DFT results

When LaRu2GeSi [I4mm] (biaxial ε∥ = +1.5%, (001) plane) is calculated with r2SCAN meta-GGA, the lattice parameter a is 4.330 Å, the unit cell dimension c is 9.941 Å, the D_calc is 7.873 g/cm³, the mean NN distance is 2.578 Å, the smallest first-neighbour distance of ruthenium is 2.388 Å and the d_max from Ru to its first coordination shell is 2.464 Å. We ran r2SCAN+D3(BJ) on C4H3N3 [Pc] and found that its lattice parameter a is 5.637 Å, its unit cell dimension c is 10.16 Å, its D_calc is 1.490 g/cm³, its mean NN distance is 1.138 Å, its β (conventional cell) is 97.41 deg and its smallest first-neighbour distance of carbon is 1.077 Å. Measurements on it find a = 5.723, b = 3.696, c = 10.244 Å (158 K, on the paper's own axes). We ran r2SCAN meta-GGA on Ti8MnWCo2 [C2/m] and found that its lattice parameter a is 8.614 Å, its b-axis length is 8.637 Å, its unit cell dimension c is 5.213 Å, its D_calc is 6.942 g/cm³, its mean NN distance is 2.570 Å and its β (conventional cell) is 114.2 deg. When Ti3MoAl2 [Cmmm] (biaxial ε∥ = +1.5%, (100) plane) is calculated with r2SCAN meta-GGA, the lattice parameter a is 4.486 Å, the b-axis length is 13.78 Å, the unit cell dimension c is 6.333 Å, the D_calc is 4.980 g/cm³, the mean NN distance is 2.723 Å and the smallest first-neighbour distance of molybdenum is 2.701 Å.